{"compound": "orthorhombic ordered Sn2.25Ge0.75O4", "space_group": "C222", "method": "MACE-MPA-0 (machine-learned potential)", "energy of formation [eV per atom]": -1.59}
{"compound": "rhombohedral Cd5SSe2Te2", "space_group": "R3m", "method": "PBEsol", "energy of formation [eV per atom]": -0.48}
{"compound": "Sr3Ti2SnO9", "space_group": "P4/mmm", "method": "r2SCAN", "energy of formation [eV per atom]": -3.15}
{"compound": "Ta4Mn2B", "space_group": "Fd-3m", "method": "PBE", "energy of formation [eV per atom]": -0.23}
{"compound": "PbCoF5", "space_group": "P21/c", "method": "PBE+U", "energy of formation [eV per atom]": -2.43}
{"compound": "In2Ga3N5", "space_group": "C2", "method": "PBEsol", "energy of formation [eV per atom]": -0.35}
{"compound": "NbPC", "space_group": "R-3m", "method": "rev-vdW-DF2", "energy of formation [eV per atom]": 0.45}
{"compound": "PbSi3C3Sn", "space_group": "P3m1", "method": "SCAN", "remark": "doubtful: it includes the strain energy of another functional's geometry", "energy of formation [eV per atom]": -0.04}
{"compound": "hexagonal La5Pb3", "space_group": "P6_3/mcm", "method": "AM05", "remark": "doubtful: it includes the strain energy of another functional's geometry", "energy of formation [eV per atom]": -0.55, "measured": "formation enthalpy -0.748 eV/atom (300 K, direct isoperibol calorimetry)"}
{"compound": "1T-TiTe2", "space_group": "P-3m1", "method": "rev-vdW-DF2", "energy of formation [eV per atom]": -0.72, "measured": "formation enthalpy -50.9 kcal/mol"}
{"compound": "orthorhombic Br2N2TiZr", "space_group": "Pmm2", "method": "PBE+D3(BJ)", "energy of formation [eV per atom]": -1.62}
{"compound": "monoclinic Co2NiPtSi8", "space_group": "C2/m", "method": "LAK", "remark": "doubtful: it includes the strain energy of another functional's geometry", "energy of formation [eV per atom]": -0.24}
{"compound": "tetragonal CoHgO4Pb2", "space_group": "P4/mmm", "method": "PBEsol", "energy of formation [eV per atom]": -0.79}
{"compound": "hexagonal Cu3Ru", "space_group": "P-6m2", "method": "optB88-vdW", "remark": "doubtful: it includes the strain energy of another functional's geometry", "energy of formation [eV per atom]": 0.19}
{"compound": "monoclinic HfPtS2Te2", "space_group": "Cm", "method": "PET-MAD-S 1.6 (machine-learned potential)", "energy of formation [eV per atom]": -0.86}
{"compound": "trigonal Co2RuSi6", "space_group": "P-3m1", "method": "SevenNet-l3i5 (machine-learned potential)", "energy of formation [eV per atom]": -0.44}
{"compound": "rhombohedral P3Sn", "space_group": "R-3m", "method": "PBEsol", "remark": "doubtful: it includes the strain energy of another functional's geometry", "energy of formation [eV per atom]": -0.05}
{"compound": "monoclinic O5SnW", "space_group": "Cm", "method": "WC", "remark": "doubtful: it includes the strain energy of another functional's geometry", "energy of formation [eV per atom]": -1.82}
{"compound": "tetragonal Ca2FeNiO6", "space_group": "P4/mmm", "method": "BLYP", "remark": "doubtful: it includes the strain energy of another functional's geometry", "energy of formation [eV per atom]": -1.92}
{"compound": "In8P7As", "space_group": "Cm", "method": "MACE-MPA-0+D3(BJ) (machine-learned potential)", "energy of formation [eV per atom]": -0.18}
{"compound": "In2NP", "space_group": "P3m1", "method": "PBE+D3(BJ)", "remark": "doubtful: it includes the strain energy of another functional's geometry", "energy of formation [eV per atom]": 0.07}
{"compound": "orthorhombic GdPdSn", "space_group": "Pnma", "method": "PBE+U", "energy of formation [eV per atom]": -0.89}
{"compound": "TaNb2WSi4", "space_group": "R3m", "method": "PET-OMAD-S (machine-learned potential)", "remark": "doubtful: it relaxed to a cell whose proportions differ from the given one's by over 8%", "energy of formation [eV per atom]": -0.05}
{"compound": "CaF2-type NiSi2", "method": "PBEsol", "energy of formation [eV per atom]": -0.44, "measured": "formation enthalpy -86.5 kJ/mol (298 K)"}